Formula  Symmetry  System  Method  Remark  Result  lab value
Nb4W  I4/m  +0.75% biaxial strain in the (001) plane  GGA-PBEsol  -  cell length c 3.251 angstrom; mass density 10.74 g/cm^3; average nearest-neighbor distance ⟨dNN⟩ 2.782 angstrom; shortest center-to-vertex distance in the Nb coordination polyhedron 2.771 angstrom; first-shell Nb bond distance (max.) 3.311 angstrom; perpendicular strain ε⊥ along the (001) normal -0.907 %  -
Na3MnH6  R-3  -3.6% biaxial strain in the (11-20) plane  HSE  -  cell length c 12.41 angstrom; mass density 2.115 g/cm^3; average nearest-neighbor distance ⟨dNN⟩ 1.821 angstrom; shortest center-to-vertex distance in the Na coordination polyhedron 2.114 angstrom; first-shell Na bond distance (max.) 3.072 angstrom; perpendicular strain ε⊥ along the (11-20) normal 2.141 %  -
tetragonal potassium strontium tin telluride K2SrSnTe4  I-42m, No. 121  uniaxial [100] strain of -0.75%  r²SCAN  -  cell length c 8.085 angstrom; mass density 4.463 g/cm^3; average nearest-neighbor distance ⟨dNN⟩ 3.034 angstrom; shortest center-to-vertex distance in the K coordination polyhedron 3.519 angstrom; first-shell K bond distance (max.) 4.295 angstrom; average transverse strain 0.113 %  -
tetragonal FePdCu2 intermetallic  P4mm, No. 99  uniaxial [100] strain of -2%  r²SCAN  -  cell length c 7.159 angstrom; mass density 9.570 g/cm^3; average nearest-neighbor distance ⟨dNN⟩ 2.547 angstrom; shortest center-to-vertex distance in the Fe coordination polyhedron 2.564 angstrom; first-shell Fe bond distance (max.) 2.674 angstrom; average transverse strain 0.745 %  -
hexagonal tungsten nitride WN2  P-6m2, No. 187  biaxial ε∥ = +2.4%, (10-10) plane  r²SCAN  -  cell length c 3.986 angstrom; mass density 11.92 g/cm^3; average nearest-neighbor distance ⟨dNN⟩ 1.662 angstrom; shortest center-to-vertex distance in the W coordination polyhedron 2.090 angstrom; first-shell W bond distance (max.) 2.124 angstrom; perpendicular strain ε⊥ along the (10-10) normal -1.430 %  unstrained WN2 (hexagonal): density = 7700 kg/m³
rhombohedral potassium yttrium sulfide KYS2  R-3m, No. 166  biaxial ε∥ = +2%, (11-20) plane  r²SCAN  -  cell length c 22.38 angstrom; mass density 2.991 g/cm^3; average nearest-neighbor distance ⟨dNN⟩ 2.884 angstrom; shortest center-to-vertex distance in the K coordination polyhedron 3.228 angstrom; first-shell K bond distance (max.) 3.273 angstrom; perpendicular strain ε⊥ along the (11-20) normal -0.958 %  unstrained KYS2 (α-NaFeO2 type, R-3m): a = 4.022, c = 21.85 Å
trigonal TiCuAl4 intermetallic  P3m1, No. 156  -  r²SCAN  doubtful: two programs disagree under PBEsol  cell length c 13.39 angstrom  -
delafossite CoPdO2  -  -  r²SCAN  doubtful: two programs disagree under PBEsol  cell length c 17.76 angstrom; ⟨dNN⟩ (Pd site, 2-fold coordination) 1.998 angstrom  a = 2.83, c = 17.743 Å (delafossite)
tetragonal zircon VBiO4  I41/amd, No. 141  uniaxial [100] strain of +1.6%  HSE  -  cell length c 6.384 angstrom; mass density 6.218 g/cm^3; average nearest-neighbor distance ⟨dNN⟩ 1.816 angstrom; shortest center-to-vertex distance in the V coordination polyhedron 1.701 angstrom; first-shell V bond distance (max.) 1.704 angstrom; average transverse strain -0.285 %  unstrained VBiO4 (I41/amd): a = 7.307, c = 6.466 Å; unstrained VBiO4 (dreyerite, I41/amd): density = 6.25 g/cm³ (X-ray)
GaAl2As3  P3m1  -2% biaxial strain in the (10-10) plane  r²SCAN  -  cell length c 9.627 angstrom; mass density 4.343 g/cm^3; average nearest-neighbor distance ⟨dNN⟩ 2.425 angstrom; shortest center-to-vertex distance in the As coordination polyhedron 2.422 angstrom; first-shell As bond distance (max.) 2.454 angstrom; perpendicular strain ε⊥ along the (10-10) normal 1.262 %  -
rhombohedral RuLaSrBaO6  R3, No. 146  uniaxial [11-20] strain of +3%  HSE  not the ground state  cell length c 14.28 angstrom; mass density 6.112 g/cm^3; average nearest-neighbor distance ⟨dNN⟩ 2.124 angstrom; shortest center-to-vertex distance in the Ru coordination polyhedron 1.948 angstrom; first-shell Ru bond distance (max.) 1.967 angstrom; average transverse strain -1.038 %  -
tetragonal MoMnFeAl intermetallic  P4mm, No. 99  biaxial ε∥ = +3.6%, (100) plane  r²SCAN  -  cell length c 5.985 angstrom; mass density 7.432 g/cm^3; average nearest-neighbor distance ⟨dNN⟩ 2.542 angstrom; shortest center-to-vertex distance in the Al coordination polyhedron 2.578 angstrom; first-shell Al bond distance (max.) 3.039 angstrom; perpendicular strain ε⊥ along the (100) normal -2.119 %  -